Si [P43212] / DFT-LDA / mean atomic volume 18 Å^3/atom; vs measured: Si (Fd-3m): volume = 20.02 Å³/atom (diffraction)
WCo₄Pt [F4̄3m] / EAM (force field) / mean atomic volume 13 Å^3/atom
CoPdSi₂ [Pmn2₁], 2:2 superlattice / MACE-MPA-0 (machine-learned potential) / mean atomic volume 13 Å^3/atom
MnPtSe₂S₂ [Cm], 1:1 superlattice / r²SCAN+rVV10 / mean atomic volume 20 Å^3/atom
Hf₄C [Pm3̄m] / r2SCAN meta-GGA (remark: doubtful) / mean atomic volume 19 Å^3/atom
Cs₂AuCuTe₂ [C2/m] / HSE06 hybrid DFT / mean atomic volume 45 Å^3/atom
ReWTe₄ [P6̄m2], 1:1 superlattice / r²SCAN+rVV10 / mean atomic volume 26 Å^3/atom
potassium sodium niobate (KNaNb₂O₆) [P4mm], 1:1 superlattice / r2SCAN meta-GGA / mean atomic volume 13 Å^3/atom